Calculated properties

When tantalum niobium carbide (Ta6NbC7) (Immm, orthorhombic) (under biaxial strain of -1% in the (001) plane) is calculated with r2SCAN, the unit cell dimension a is 3.122 Å, the b is 4.425 Å, the lattice constant c is 22.23 Å, the mass density is 13.65 g/cm^3, the mean nearest-neighbour (NN) spacing is 2.212 Å and the minimum distance from C to its nearest neighbors is 2.212 Å.
When CoCu (Pmm2) (-0.75% biaxial strain in the (001) plane) is calculated with PBEsol, the unit cell dimension a is 2.454 Å, the b is 3.525 Å, the lattice constant c is 7.523 Å, the mass density is 9.374 g/cm^3, the mean nearest-neighbour (NN) spacing is 2.446 Å and the minimum distance from Cu to its nearest neighbors is 2.438 Å.
When Co3NiCu2 (Cm) (+1% uniaxial strain along [010]) is calculated with PBE, the unit cell dimension a is 13.15 Å, the b is 2.529 Å, the lattice constant c is 4.328 Å, the mass density is 8.882 g/cm^3, the mean nearest-neighbour (NN) spacing is 2.449 Å and the minimum distance from Co to its nearest neighbors is 2.403 Å.
When Co2SrSi2O8 (C2, monoclinic) is calculated with PBE+U, the unit cell dimension a is 9.163 Å, the b is 5.278 Å, the lattice constant c is 7.921 Å and the conventional-cell β is 92.10 °.
We ran PBE on Zn2Sc2CP2 (P-6m2, hexagonal) (under biaxial strain of -1.2% in the (0001) plane) and found that its unit cell dimension a is 3.764 Å, its lattice constant c is 9.598 Å, its mass density is 4.155 g/cm^3, its mean nearest-neighbour (NN) spacing is 2.253 Å, its minimum distance from Sc to its nearest neighbors is 2.173 Å and its maximum first-shell Sc–neighbour separation r_max is 2.812 Å.
When the Pr-Cr-Co-Ni compound Pr2Cr5Co6Ni6 (R-3m, rhombohedral) is calculated with PBE, the unit cell dimension a is 8.329 Å and the lattice constant c is 12.40 Å.
We ran PBE on FeB-type MnB (magnetic ordering: ferromagnetic) and found that its unit cell dimension a is 5.444 Å, its b is 2.980 Å, its lattice constant c is 4.114 Å, its mass density is 6.544 g/cm^3 and its mean nearest-neighbour (NN) spacing is 1.982 Å. Experimentally, MnB (Pnma) has a = 5.58, b = 2.98, c = 4.15 Å (room-temperature XRD, on the paper's own axes) and a density of 6.2 g/cm³ (288 K).
When LiCo3Fe3Ge4 (R3m) is calculated with PBE, the unit cell dimension a is 5.012 Å, the lattice constant c is 19.12 Å, the mass density is 7.688 g/cm^3, the mean nearest-neighbour (NN) spacing is 2.421 Å, the minimum distance from Ge to its nearest neighbors is 2.396 Å and the maximum first-shell Ge–neighbour separation r_max is 2.562 Å.